| Crystal | Space group | Case | observed | Method | Remark | Result |
|---|---|---|---|---|---|---|
| Pb4SnS2Se3 | Cm | (010) surface, 6.4 Å film | - | TM | doubtful: it includes the strain energy of another functional's geometry | surface energy 0.51 J m⁻² |
| intermetallic BaMg6Zn4 | No. 187 | neutral Mg interstitial, 33-atom cell | - | r2SCAN+SOC | - | average DOS within approximately ±0.4 eV of the Fermi level 0.352 states/eV per atom |
| Cl2 F2 Rb1 Sc1 | No. 123 | - | - | r²SCAN | - | elastic stiffness constant C44 14.99 GPa; Hill-averaged Poisson ratio 0.273; longitudinal sound speed in the polycrystalline material 5.244 km/s; shear sound speed (polycrystalline) 2.933 km/s; Debye temperature ΘD from the average sound velocity 340.2 K |
| As2O3 | P21 | sheet, 2 layers | - | r2SCAN-L | - | ionisation energy 6.02 eV |
| Ba6 N6 O1 Os2 | No. 148 | neutral O interstitial, 30-atom cell | - | HSE03 | - | total magnetization of the cell 4.006 μ_B; maximum local spin moment 0.425 μ_B |
| Cu3Au-type Pt3In | - | Au replacing Pt, 1 in 24 | - | HSE06 | doubtful: it includes the strain energy of another functional's geometry | energy of substitution 0.37 eV |
| B33 HfPt | Cmcm | neutral Pt vacancy, 24-atom cell, Hf-rich | - | HSE06 | doubtful: it includes the strain energy of another functional's geometry | defect formation enthalpy ΔHf 1.23 eV |
| intermetallic Hf5In3 | No. 123 | (110) slab, 6.5 Å film | - | BLYP | doubtful: it includes the strain energy of another functional's geometry | surface energy 1.17 J m⁻² |
| CoFe | - | (110) film, about 8 Å thick, with Pt for the outermost Fe | - | r²SCAN | - | average DOS within approximately ±0.2 eV of the Fermi level 0.688 states/eV per atom; spin polarisation of the electronic states near the Fermi level -63.14 %; maximum local spin moment 2.952 μ_B |
| Br2 F1 Y1 | No. 71 | 2D sheet, 4 layers | - | r2SCAN+D3(BJ) | - | cleavage energy Ecl 0.18 J m⁻² |
| intermetallic MgHfPtZn | No. 216 | neutral Hf on the Pt site, 32-atom cell | - | HSE06 | - | average DOS within approximately ±0.4 eV of the Fermi level 0.489 states/eV per atom |
| intermetallic Ni4MnFe3 | No. 139 | - | - | mBEEF | - | average DOS within approximately ±0.4 eV of the Fermi level 0.706 states/eV per atom; spin polarisation of the electronic states near the Fermi level -50.41 %; maximum local spin moment 3.397 μ_B |
| intermetallic Mg2Au9Ag | No. 123 | neutral Ag vacancy defect, 48-atom cell, from the pure elements | - | OFR2 | doubtful: it includes the strain energy of another functional's geometry | defect formation enthalpy ΔHf 0.67 eV |
| GeGa2Te4 | I-4 | - | - | PBEsol | - | atomic volume 32.2 Å^3/atom |
| Sc2Pt4AlSi (scandium platinum aluminum silicide) | No. 38 | - | - | r2SCAN+SOC | doubtful: it includes the strain energy of another functional's geometry | heat of formation -1.20 eV per atom |
| Cd4 O2 Se1 Te1 | No. 82 | - | - | LDA | - | theoretical bandgap 0.00 eV |
| Ba1 In1 O6 Te1 | No. 149 | - | - | PBEsol | - | average DOS within approximately ±0.2 eV of the Fermi level 1.063 states/eV per atom; polycrystalline shear modulus in the Voigt-Reuss-Hill approximation 30.56 GPa; E_VRH 81.07 GPa; elastic stiffness constant C11 153.1 GPa; elastic stiffness constant C12 86.12 GPa; elastic stiffness constant C13 49.29 GPa |
| TiSi7C8 | Cm | neutral Si vacancy (site 2 of 7), 32-atom cell, from the pure elements | - | r2SCAN+D3(BJ) | doubtful: the cell, or its vacuum, may be too small for this result | defect formation enthalpy ΔHf 6.11 eV |
| Ca1 Ge2 Pt1 Si1 | No. 107 | (100) slab, 17.4 Å film | - | HSE06 | - | theoretical bandgap 0.00 eV |
| intermetallic Au2Ag7 | No. 189 | Zn replacing Ag (11-fold site), 1 in 21 | - | HSE06 | - | average DOS within approximately ±0.4 eV of the Fermi level 0.216 states/eV per atom |
| Pb5 S2 Se1 Te2 | No. 12 | neutral Te vacancy defect, 30-atom cell | - | M06-2X | - | theoretical electronic gap between occupied and empty levels 2.425 eV |
| Sr3Al2Si2 (strontium aluminum silicide) | No. 12 | - | - | r²SCAN | - | average DOS within approximately ±0.4 eV of the Fermi level 0.288 states/eV per atom |
| TaNi2Ge3 (tantalum nickel germanide) | No. 123 | - | - | r²SCAN | - | atomic volume 14.0 Å^3/atom |
| Ba2SrS3 (barium strontium sulfide) | No. 71 | (100) slab, 11.0 Å film | - | r²SCAN | - | ionisation energy 3.92 eV |
| BaPb2Nb2O8 (barium lead niobium oxide) | No. 160 | - | - | sX-LDA | doubtful: it includes the strain energy of another functional's geometry | mixing enthalpy with respect to R-3m Ba3Nb2O8 and R-3m Pb3Nb2O8 0.698 meV atom⁻¹ |
| intermetallic Ca6AuAg | No. 139 | (100) slab, 7.8 Å film | - | optB88-vdW | - | electron work function 2.93 eV |
| CsAsH2 | Cm | (010) surface, 8.9 Å film | - | r²SCAN | - | electron affinity (EA) 1.25 eV |
| Ge2 S1 Se1 | No. 14 | 2D sheet, 1 layer | Ge2 S1 Se1 (alloy, Pnma): ionisation energy = 5.6 eV (XPS) | r2SCAN+rVV10 | doubtful: it relaxed to a cell whose proportions differ from the given one's by over 8% | ionisation energy 5.27 eV |
| Al6P5As | C222 | Zn substituting for Al (next to 1 As and 3 P), 1 in 24 | - | mBEEF | doubtful: it includes the strain energy of another functional's geometry | energy of substitution 2.03 eV |
| intermetallic Mg2MnPd3 | No. 164 | (10-10) slab, 7.6 Å film | - | SevenNet-l3i5 (machine-learned potential) | not the ground state | surface energy 1.27 J m⁻² |
| intermetallic Hf4CoAg | No. 123 | (110) slab, 8.9 Å film | - | r²SCAN | doubtful | electron work function 3.97 eV |
| WMoCrC3 | P3m1 | neutral Cr vacancy, 24-atom cell, from the pure elements | - | HSE06 | doubtful: it includes the strain energy of another functional's geometry | defect formation enthalpy ΔHf 5.07 eV |